DFT results

Formula; Symmetry; System; experiment; Functional; Remark; Result
barium dioxide (BaO₂); Cmcm, no. 63; -; -; MVS; -; calculated Eg^dir 3.420 eV
Pb2SnCl6; R-3m; -; -; rVV10; -; average electron effective mass 0.62 mₑ
4H-carborundum; P6₃mc, no. 186; [0001]–[11̄00] shear strain: +1.5%; unstrained SiC (3-layer polytype, F-43m): highest zone-centre phonon 795 cm⁻¹ (Raman); non-SCC DFTB (tight binding); without LO-TO splitting; maximum zone-center phonon frequency (no LO-TO splitting) 804 cm^-1
silver sesquioxide (Ag₂O₃); Fdd2, no. 43; -2% isotropic strain within the (100) plane; -; MACE-MPA-0 (machine-learned potential); -; wavenumber of the lowest-lying optical phonon at the Brillouin zone centre (negative if imaginary) 77.51 cm^-1
Al₅PAs₂Sb₂; Imm2, no. 44; -; -; PET-OMat-S (machine-learned potential); -; elastic Debye temperature θD 351.7 K
MgZnSe₂; P4̄m2, no. 115; at p = 2 GPa; -; PET-OMat-S (machine-learned potential); -; volume per atom 24.4 Å3/atom
delafossite copper indium oxide; R3̄m, no. 166; -; -; GLLB-SC; -; calculated energy band gap 1.63 eV
AuCu₄Sn₃; Pmm2, no. 25; -; -; DFT (r2SCAN); -; volume per atom 18.0 Å3/atom